First-principles data

Calculations on B2 NiAl (Pm-3m) with PW91 yield a density of states N(E) averaged over approximately E<sub>F</sub> ± 0.2 eV of 0.395 states/eV per atom and a mean magnitude of the group velocity on the Fermi surface of 7.608 10⁵ m/s.
With vdW-DF-cx, we obtain for Na<sub>2</sub>H<sub>3</sub>CO<sub>4</sub>F (P2<sub>1</sub>/m) (+2% (010) biaxial strain) a calculated direct gap E<sub>g</sub>,dir of 5.376 eV.
With DFT-LDA, we obtain for wurtzite AlN (P63mc) a mean electronic dielectric constant ε<sub>∞</sub> of 4.530, a static refractive index n(0) averaged over directions of 2.128 and an optical birefringence (extraordinary minus ordinary) of 0.051. As measured, AlN (P63mc) has an electronic permittivity of 4.6 and a refractive index of 2.15 (infrared).
With r²SCAN, we obtain for Zr<sub>2</sub>HfSiN<sub>4</sub> (Pmm2) a calculated E<sub>g</sub> of 0.0 eV.
With GGA-PBEsol, we obtain for cubic strontium fluoride (-1.2% (110) biaxial strain) a volumetric mass density of 4.409 g cm⁻³, an average nearest-neighbour interatomic distance of 2.475 Å, a shortest center-to-vertex distance in the F coordination polyhedron of 2.475 Å, a d<sub>max</sub> from F to its first coordination shell of 2.498 Å and an out-of-plane strain normal to (110) of 1.041 %. As measured, unstrained SrF2 (fluorite, Fm-3m) has a density of 4.24 g/cm³.
With RPBE, we obtain for Mn<sub>3</sub>CdTe<sub>4</sub> (P-3m1) (at 1.5 GPa) a largest local magnetic moment (spin contribution) of 4.097 μB.
With GGA-PBEsol, we obtain for CuAlO2 (P63/mmc) (on the lattice of CuGaO2) a lowest q = 0 optical phonon frequency ν<sub>opt</sub> (minus sign if imaginary) of 83.74 cm⁻¹, a mean electronic dielectric constant ε<sub>∞</sub> of 5.435, a static refractive index n(0) averaged over directions of 2.331 and an optical birefringence (extraordinary minus ordinary) of -0.274. As measured, unstrained CuAlO2 (R-3m) has an electronic permittivity of 5.1 (single crystal, in the basal plane, fit to refractive-index dispersion from interference fringes).
With r²SCAN, we obtain for SnAg<sub>2</sub>Br<sub>6</sub> (Fm-3m) (remark: doubtful) a hole effective mass (harmonic mean over directions) of 1.062 m0.
With r²SCAN, we obtain for TiReS4 (P-6m2) (on the lattice of TiReSe4) a density of states N(E) averaged over approximately E<sub>F</sub> ± 0.2 eV of 0.514 states/eV per atom, a spin polarization around the Fermi energy of 38.82 % and a largest local magnetic moment (spin contribution) of 0.210 μB.
With SevenNet-l3i5 (machine-learned potential), we obtain for Si2CO6 (C2) (-2% uniaxial strain along [010]) an E<sub>strained</sub> − E<sub>unstrained</sub> of 1.571 meV per atom and a longitudinal stress in uniaxial tension (+) or compression (−) of -2.307 GPa.
Calculations on Au<sub>2</sub>Sr (P6/mmm) with GGA-PBE yield an incompressibility of 52 GPa.
Calculations on ReWSe<sub>3</sub>Te (P3m1) with GGA-PBEsol yield a density of states N(E) averaged over approximately E<sub>F</sub> ± 0.2 eV of 0.527 states/eV per atom, a spin polarization around the Fermi energy of 10.25 % and a largest local magnetic moment (spin contribution) of 0.272 μB.
Calculations on AlBN<sub>2</sub> (P3m1) (+1.2% [0001] uniaxial strain) with CHGNet 0.3.0 (machine-learned potential) yield a V/N of 8 Å³/atom.
With GGA-PBEsol, we obtain for Zn3Ga (Immm) a calculated E<sub>g</sub> of 0.0 eV.
With r²SCAN, we obtain for ordered Si<sub>0.5</sub>Ge<sub>0.5</sub> (I2<sub>1</sub>2<sub>1</sub>2<sub>1</sub>) a G<sub>Hill</sub> of 63.00 GPa, a Hill-averaged Young's modulus of 151.4 GPa, a Poisson's ratio (Voigt–Reuss–Hill average) of 0.202, a theoretical Vickers hardness (H<sub>v</sub>, empirical model) of 9.514 GPa and a polycrystalline longitudinal elastic wave velocity v<sub>l</sub> of 6.561 km s⁻¹.
With PET-OMat-S (machine-learned potential), we obtain for MnKSb (P4/nmm) a V/N of 31 Å³/atom. Experiment gives it a volume of 29.00 Å³/atom (diffraction).
With PET-MAD-S 1.6 (machine-learned potential), we obtain for BaZn2CTe (P3m1) (remark: without LO-TO splitting) a highest phonon wavenumber at q = 0 (without LO–TO splitting) of 546 cm⁻¹.
Calculations on α-cristobalite silica with r²SCAN yield a V/N of 14 Å³/atom. As measured, SiO2 (P41212) has a volume of 14.11 Å³/atom (10 K, diffraction).
Calculations on WSeTe (P6<sub>3</sub>mc) (-0.75% (0001) biaxial strain) with DFT-LDA yield an E<sub>strained</sub> − E<sub>unstrained</sub> of 1.605 meV per atom and an average of the two in-plane principal stresses (tension taken as positive) of -1.586 GPa.
Calculations on a sheet of Ge2SSe (+0.5% biaxial strain in its plane) with GGA-PBE (remark: doubtful: it relaxed to a cell whose proportions differ from the given one's by over 8%) yield a VBM depth below vacuum of 4.7 eV.
Calculations on a sheet of CdBr2 (+1.5% biaxial strain in its plane) with GGA-PBEsol yield a VBM depth below vacuum of 7.3 eV.
Calculations on Zn<sub>3</sub>S<sub>2</sub>Te (I-4m2) (-3% (001) biaxial strain) with Stillinger-Weber (force field) yield a V/N of 22 Å³/atom.
With PBE0@PBE, we obtain for PbGa2O4 (Cc) (+0.75% biaxial strain in the (001) plane) a calculated direct gap E<sub>g</sub>,dir of 5.657 eV.
Calculations on TaScP<sub>2</sub> (P-3m1) (+2% (0001) biaxial strain) with GGA-PBEsol yield a density of states N(E) averaged over approximately E<sub>F</sub> ± 0.2 eV of 0.331 states/eV per atom, an E<sub>strained</sub> − E<sub>unstrained</sub> of 8.806 meV per atom and an average of the two in-plane principal stresses (tension taken as positive) of 4.155 GPa.